Computed values

| compound | symmetry | system | theory | remark | result | measured |
|---|---|---|---|---|---|---|
| tetragonal Bi1 Th1 Zr1 | P4/nmm, No. 129 | - | r2SCAN+rVV10 | - | total magnetic moment per atom 0.00 Bohr magnetons per atom | - |
| ThPd2Si2 | I4/mmm | (112) surface, sites: 2 | RPA, on RPBE's structures | - | ΔE<sub>ads</sub> of CO at the RPA level -0.63 eV | - |
| triclinic Ir3 O7 | P-1, No. 2 | - | r²SCAN | the magnetic order is undecided | maximum on-site magnetic moment 0.22 μ_B; μ_0M_s 0.06 T; magnitude of the spin polarization at the Fermi level 22 %; E(lowest non-FM order) − E(FM) 5 meV per magnetic atom | - |
| rhombohedral Ge4 Hf8 Pd1 Te8 | R-3m, No. 166 | - | r²SCAN | - | modulus of elasticity in shear 33 GPa; Young's modulus (Y) 84 GPa | - |
| monoclinic bismuth(III) arsenate | P2<sub>1</sub>/m, No. 11 | - | r2SCAN+rVV10 | - | enthalpy of formation -1.47 eV/atom | BiAsO4 (phase not stated): formation enthalpy = -795.21 kJ/mol (298.15 K) |
| MnCoNi3Pt4 | Cm | - | r²SCAN | - | total magnetic moment per atom 1.06 Bohr magnetons per atom | - |
| tetragonal As1 Cu3 Te4 | I-42m, No. 121 | - | r²SCAN | - | atomic volume 26.5 Å^3/atom | - |
| orthorhombic ordered Hf<sub>1.5</sub>Zr<sub>0.5</sub>O<sub>3</sub> | Cmm2, No. 35 | - | r²SCAN | - | atomic volume 11.1 Å^3/atom | - |
| monoclinic Mg1 Ni1 O6 Y2 | P2<sub>1</sub>/c, No. 14 | - | r²SCAN | - | total magnetic moment per atom 0.00 Bohr magnetons per atom | - |
| tetragonal Ga2 O6 Se1 | P4<sub>2</sub>/mnm, No. 136 | - | r²SCAN | - | atomic volume 9.6 Å^3/atom | - |
| CaPo | P63/mmc | - | HSE | - | calculated min. direct gap 2.34 eV; calculated band gap in the presence of spin-orbit coupling 1.31 eV; mass density 5.89 g cm⁻³; energy relative to competing phases 14 meV atom⁻¹ | CaPo (halite type, Fm-3m): density = 6.04 g/cm³ |
| monoclinic Se1 Si1 Sr4 Te1 | Cc, No. 9 | - | r2SCAN+rVV10 | - | K<sub>0</sub> 33 GPa | - |
| orthorhombic Ba6 Hf1 Mg2 Mn1 Mo2 O18 | Immm, No. 71 | - | r2SCAN+U | - | mass density 6.60 g cm⁻³; energy relative to competing phases 33 meV atom⁻¹ | - |
| NiTaWO6 | P42nm | neutral O vacancy, O-rich | r²SCAN | - | defect formation enthalpy ΔH<sub>f</sub> 5.56 eV | - |
| monoclinic Al4 As1 In2 P5 | Cm, No. 8 | - | r2SCAN+rVV10 | - | K<sub>0</sub> 82 GPa | - |
| Co7AuAs16O48 | P1 | - | r2SCAN+U | - | mass density 5.84 g cm⁻³; energy relative to competing phases 60 meV atom⁻¹ | - |
| orthorhombic Cs1 O8 Pa3 | Cmcm, No. 63 | - | r2SCAN+rVV10 | - | total magnetic moment per atom 0.00 Bohr magnetons per atom | - |
| GaAl6Sb7 | I-4m2 | - | HSE | - | calculated min. direct gap 1.59 eV; calculated band gap in the presence of spin-orbit coupling 1.36 eV | - |
| orthorhombic molybdenum(VI) oxide | P2<sub>1</sub>2<sub>1</sub>2<sub>1</sub>, No. 19 | - | r²SCAN | - | atomic volume 14.2 Å^3/atom | MoO3 (Pnma): volume = 12.68 Å³/atom (diffraction) |
| orthorhombic Ba1 In1 K1 P2 | Pbcm, No. 57 | - | r2SCAN+rVV10 | - | K<sub>0</sub> 34 GPa | - |
| tetragonal Fe1 Ga5 | I4/mcm, No. 140 | - | r²SCAN | - | atomic volume 16.0 Å^3/atom | - |
| WB2 | Pmmn | (210) surface | r²SCAN | - | electron work function 4.08 eV | - |
| TmLuO2(O2) | P21/m | - | r2SCAN+rVV10 | - | atomic volume 12.1 Å^3/atom | - |
| tetragonal La2 O4 Zn1 | I4/mmm, No. 139 | - | r²SCAN | - | modulus of elasticity in shear 58 GPa; Young's modulus (Y) 152 GPa | - |
| monoclinic nickel metavanadate | C2/m, No. 12 | - | r2SCAN+U | - | atomic volume 12.5 Å^3/atom | NiV2O6 (P-1): volume = 10.88 Å³/atom (diffraction) |
| cubic beryllium nitride | - | - | r2SCAN+rVV10 | - | enthalpy of formation -1.26 eV/atom | formation enthalpy = -134.5 kcal/mol (298 K) |
| Ge5Te2S8 | I-4 | - | DD-r2SCANH with spin-orbit coupling | - | smallest vertical gap relative to the band gap E<sub>g</sub>, both from DD-r2SCANH 0.04 eV | - |
| SrDy3Si4 | P21/m | - | r²SCAN | 4f levels left out | calculated energy band gap 0.00 eV | - |
| orthorhombic Cs1 F7 Hf1 Mg1 | Cmcm, No. 63 | - | r2SCAN+rVV10 | - | atomic volume 14.5 Å^3/atom | - |
| tetragonal tin(IV) sulfide | I-42d, No. 122 | - | r2SCAN+rVV10 | - | mass density 3.75 g cm⁻³; energy relative to competing phases 108 meV atom⁻¹; crystal binding energy relative to isolated atoms 3.62 eV/atom | SnS2 (P-3m1): cohesive energy = 3.49 eV per atom (heats of formation); SnS2 (berndtite, P-3m1): density = 4.5 g/cm³ (synthetic) |
| hexagonal O2 Pb1 Zn1 | P6<sub>3</sub>mc, No. 186 | - | r²SCAN | - | surface energy weighted by Wulff facet area fractions 0.39 J/m^2; flatness of the crystal's equilibrium form 1; E<sub>f</sub> of a 5 nm nanoparticle -1.334 eV/atom | - |
| tetragonal Ba1 Ga2 Te4 | I422, No. 97 | - | HSE | - | atomic volume 35.6 Å^3/atom | - |